F2O2U [R-3m] was studied in DD-RSH-CAM, where its calculated lowest direct bandgap equals 8.723 eV. Within DFT (PBEsol), Sn2MgO3 [Pmn21] (-1% biaxial strain in the (001) plane) is found to have a calculated lowest direct bandgap of 1.137 eV. Within HSE06 hybrid DFT, Li3S3Sb [R-3] (under biaxial strain of +1% in the (0001) plane) is found to have a calculated lowest direct bandgap of 3.027 eV. La5AgS8 [I-4] was studied in HSE06 hybrid DFT, where its calculated lowest direct bandgap equals 2.715 eV. Al5In2P5Sb2 [R3m] was studied in r2SCAN meta-GGA, where its calculated lowest direct bandgap equals 0.807 eV. Within LMBJ, C4H12Al2B12Cl12 [P2_1/c] is found to have a calculated lowest direct bandgap of 4.340 eV. Within r2SCAN meta-GGA, Br4Cs2I2Sn [I4/mmm] is found to have a calculated lowest direct bandgap of 1.133 eV. Measurements on Br4Cs2I2Sn (alloy, Fm-3m) find an optical gap of 1.63 eV (film, UV-vis-NIR absorption edge). Within r2SCAN meta-GGA, Ga2MgN4Sn [Pmm2] (-1.2% [010] uniaxial strain) is found to have a calculated lowest direct bandgap of 0.933 eV.